Simulation summary

compound & space group & system & method & volume [Å³/atom] & observed \\
\hline
indium monotelluride & Fm$\bar{3}$m, cubic & P = 4 GPa & LAK & 30 & InTe (Fm-3m) at ambient pressure: volume = 29.22 Å³/atom (diffraction) \\
lead calcium titanium oxide (PbCaTi$_{2}$O$_{6}$) & P4/mmm, tetragonal & - & SevenNet-l3i5 (machine-learned potential) & 12 & - \\
cubic barium zirconate & - & -1.5% equibiaxial strain in (001) & PET-MAD-S 1.6+D3(BJ) (machine-learned potential) & 14 & unstrained BaZrO3 (Pm-3m): volume = 14.73 Å³/atom (diffraction) \\
strontium titanium niobium oxide (Sr$_{2}$TiNbO$_{6}$) & P4/mmm, tetragonal & -1% equibiaxial strain in (001) & MACE-MPA-0 (machine-learned potential) & 13 & - \\